Computed values

Task: estimate the AFQMC result for Ba2Cl2S (#164).
Answer: cohesive energy 4.583 eV/atom

Q: What does HSE06 give for AlAsO6Sr2 (#225)?
A: The lowest zone-center optical phonon frequency (negative if imaginary) is 135.9 cm^-1.

Q: What does HSE06 give for GaInLi2Mg2O6 (#5) (remark: without LO-TO splitting)?
A: The highest optical phonon frequency at Γ is 626 cm^-1.

Q: What does PET-OMat-S (machine-learned potential) give for CdGaAsSe (R3m) (on the lattice of CdInAsSe) (remark: without LO-TO splitting)?
A: The highest optical phonon frequency at Γ is 192 cm^-1.

Q: What does PBEsol give for tetragonal hafnia (uniaxial [001] strain of +1.5%)?
A: The average volume per atom is 11 Å³/atom.
In the lab, unstrained HfO2 (P21/c) shows a volume of 11.53 Å³/atom (diffraction).

Task: estimate the PBEsol+SOC result for O6PbRuSc2 (#146) ((0001)-plane biaxial strain: +2%).
Answer: magnetization M 0.2 μ_B/atom

Q: What does PBEsol give for L10 RhV?
A: The elastic tensor component C13 is 191.3 GPa, the elastic tensor component C33 is 406.8 GPa, the elastic tensor component C44 is 136.4 GPa, the Poisson's ratio (Voigt–Reuss–Hill average) is 0.316, the longitudinal wave speed cL in a polycrystal is 6.465 km s⁻¹ and the transverse wave speed cT in a polycrystalline solid is 3.356 km s⁻¹.

Task: estimate the PBEsol result for Hf2Na2O5 (#12) (remark: without LO-TO splitting).
Answer: highest optical phonon frequency at Γ 805 cm^-1